Q: What does r2SCAN give for VFeIr6 (P4/mmm)?
A: The bulk modulus K is 325 GPa.

Q: What does r2SCAN give for PtAu2Sn8 (C2/m)?
A: The bulk modulus K is 63 GPa.

Q: What does r2SCAN give for Sc5Mg4Hf (P4/mmm)?
A: The bulk modulus K is 55 GPa.

Q: What does r2SCAN+rVV10 give for ZnIn2Se2S2 (P1)?
A: The bulk modulus K is 40 GPa.

Q: What does r2SCAN+rVV10 give for AgGaTe2 (P-4m2)?
A: The bulk modulus K is 49 GPa.
Measurements on AgGaTe2 (I-42d) find a bulk modulus of 41.2 GPa (by x-ray diffraction under pressure, on a powder).

Task: estimate the r2SCAN result for NiRhPtAl (I-4m2).
Answer: bulk modulus K 217 GPa

Task: estimate the r2SCAN result for RbCoC4O4 (C2/c).
Answer: bulk modulus K 10 GPa

Task: estimate the r2SCAN+U result for Mg3Cr3O8 (R-3m).
Answer: bulk modulus K 178 GPa

Task: estimate the r2SCAN+rVV10 result for C6H4N2S3 (Cc).
Answer: bulk modulus K 13 GPa

Task: estimate the r2SCAN result for Y2Pd3AuSi4 (P-4m2).
Answer: bulk modulus K 139 GPa

Task: estimate the r2SCAN result for CaLa2Co4Ga2 (C2/m).
Answer: bulk modulus K 74 GPa

Task: estimate the r2SCAN result for Nb5Rh (Cmmm).
Answer: bulk modulus K 196 GPa

Task: estimate the r2SCAN result for Ti6Ni7Zn16 (Fm-3m).
Answer: bulk modulus K 136 GPa

Q: What does r2SCAN give for α-boron oxide (P3121)?
A: The bulk modulus K is 52 GPa.
As measured, B2O3 (Cmc21) has a bulk modulus of 169.9 GPa (XRD equation of state).

Q: What does r2SCAN give for Cu3(PO4)2·H2O (C2/c)?
A: The bulk modulus K is 104 GPa.

Task: estimate the r2SCAN+U result for Co6OF11 (Amm2).
Answer: bulk modulus K 121 GPa

Task: estimate the r2SCAN result for La2CrIr3P4 (P-4m2).
Answer: bulk modulus K 156 GPa

Q: What does r2SCAN+U give for CrVMo2O6 (R3)?
A: The bulk modulus K is 209 GPa.

Task: estimate the r2SCAN result for CaCoPN (P4/nmm).
Answer: bulk modulus K 146 GPa

Task: estimate the r2SCAN result for CuSnF6 (P-1).
Answer: bulk modulus K 28 GPa

Q: What does r2SCAN give for Ba2In (I4/mmm)?
A: The bulk modulus K is 14 GPa.

Task: estimate the r2SCAN result for LaIr5 (P6/mmm).
Answer: bulk modulus K 240 GPa

Task: estimate the r2SCAN result for MgNiP (Pnma).
Answer: bulk modulus K 128 GPa

Q: What does r2SCAN give for CrAl5 (R-3c)?
A: The bulk modulus K is 82 GPa.

Q: What does r2SCAN give for La2Pd3Al2 (Cmcm)?
A: The bulk modulus K is 88 GPa.

Q: What does r2SCAN+rVV10 give for AgScTe2 (P-421m)?
A: The bulk modulus K is 54 GPa.

Q: What does r2SCAN give for BaPdGe2 (R-3m)?
A: The bulk modulus K is 67 GPa.

Task: estimate the r2SCAN result for Ti5C4N (R-3m).
Answer: bulk modulus K 269 GPa

Q: What does r2SCAN give for Ba5LaPd4 (C2/m)?
A: The bulk modulus K is 21 GPa.

Task: estimate the r2SCAN+rVV10 result for Ag2CdSiTe2Se2 (C2).
Answer: bulk modulus K 46 GPa

Task: estimate the r2SCAN result for BaPtIn2Sn (I4mm).
Answer: bulk modulus K 62 GPa

Task: estimate the r2SCAN+rVV10 result for (C4H10N2)(C6H6O2) (P-1).
Answer: bulk modulus K 17 GPa